Computed values

Q: What does DFT-r2SCAN give for Sc$_5$Co$_2$Pd$_4$Sn$_2$Sb$_3$ in #119?
A: The cell volume per atom is 20 Å³ per atom.

Q: What does DFT-r2SCAN give for LiCo$_2$Rh in #123?
A: The cell volume per atom is 12 Å³ per atom.

Task: estimate the DFT-r2SCAN result for BeMoO$_3$ in #14.
Answer: cell volume per atom 9 Å³ per atom

Q: What does r2SCAN+U give for Sr$_3$VO$_5$ in #125?
A: The cell volume per atom is 14 Å³ per atom.

Task: estimate the r2SCAN+rVV10 result for AlGe$_5$Bi$_2$ in #6.
Answer: cell volume per atom 26 Å³ per atom

Q: What does DFT-r2SCAN give for BaAu$_2$GeS$_4$ in #20?
A: The cell volume per atom is 25 Å³ per atom.

Q: What does DFT-r2SCAN give for MgFeCo2 in R3m?
A: The cell volume per atom is 13 Å³ per atom.

Task: estimate the DFT-r2SCAN result for LaMgTiN3 in Cmcm.
Answer: cell volume per atom 13 Å³ per atom

Task: estimate the r2SCAN+U+rVV10 result for VMoF8 in P21.
Answer: cell volume per atom 14 Å³ per atom

Task: estimate the r2SCAN+U+rVV10 result for NiCo2SnO6 in P-1.
Answer: cell volume per atom 11 Å³ per atom

Q: What does r2SCAN+rVV10 give for CuRu$_2$OI$_6$ in #10?
A: The cell volume per atom is 29 Å³ per atom.

Experiment gives Ga (Cmcm) a volume of 18.63 Å³/atom (220 K, diffraction).
Q: What does DFT-r2SCAN give for Ga in #166 (spin-paired calculation)?
A: The cell volume per atom is 22 Å³ per atom.

Q: What does DFT-r2SCAN give for K$_3$LiGe$_2$Si$_2$ in #62?
A: The cell volume per atom is 29 Å³ per atom.

Task: estimate the DFT-r2SCAN result for SrCoMoN$_3$ in #12.
Answer: cell volume per atom 15 Å³ per atom

Task: estimate the r2SCAN+rVV10 result for HgGe$_2$Bi$_2$ in #6.
Answer: cell volume per atom 29 Å³ per atom

Task: estimate the DFT-r2SCAN result for CaRu$_2$O$_5$ in #55.
Answer: cell volume per atom 12 Å³ per atom

Task: estimate the DFT-r2SCAN result for Sc$_2$NbO$_5$ in #63.
Answer: cell volume per atom 13 Å³ per atom

Task: estimate the r2SCAN+rVV10 result for Ti$_2$Ni$_3$Bi$_3$ in #2.
Answer: cell volume per atom 20 Å³ per atom

Q: What does DFT-r2SCAN give for Fe2PdSn in I4/mmm?
A: The cell volume per atom is 15 Å³ per atom.

Q: What does DFT-r2SCAN give for CoPtBe2 in Fm-3m?
A: The cell volume per atom is 10 Å³ per atom.

Task: estimate the DFT-r2SCAN result for MnGa$_2$ in #123.
Answer: cell volume per atom 16 Å³ per atom

Q: What does DFT-r2SCAN give for CuScO in R3?
A: The cell volume per atom is 13 Å³ per atom.

Q: What does DFT-r2SCAN give for NaSr$_2$TcO$_6$ in #14?
A: The cell volume per atom is 13 Å³ per atom.

Q: What does r2SCAN+rVV10 give for ZnBe2Se3 in I-4m2?
A: The cell volume per atom is 19 Å³ per atom.

Task: estimate the DFT-r2SCAN result for Zn$_2$O in #6.
Answer: cell volume per atom 13 Å³ per atom

Task: estimate the DFT-r2SCAN result for Sc$_4$Pt$_7$Ge$_6$ in #229.
Answer: cell volume per atom 17 Å³ per atom

Q: What does DFT-r2SCAN give for Sr$_2$Lu$_2$O$_5$ in #11?
A: The cell volume per atom is 15 Å³ per atom.

Q: What does DFT-r2SCAN give for Zn$_2$InN in #1?
A: The cell volume per atom is 15 Å³ per atom.

Measurements on Sn6SiO8 (P63mc) find a volume of 18.77 Å³/atom (diffraction).
Task: estimate the r2SCAN+rVV10 result for Sn6SiO8 in F-43m.
Answer: cell volume per atom 18 Å³ per atom

Q: What does r2SCAN+rVV10 give for Ag2SnTe3 in C2/m?
A: The cell volume per atom is 26 Å³ per atom.

Task: estimate the DFT-r2SCAN result for Ti$_7$Ge in #187.
Answer: cell volume per atom 17 Å³ per atom

Q: What does DFT-r2SCAN give for CoGaAl$_2$ in #12?
A: The cell volume per atom is 14 Å³ per atom.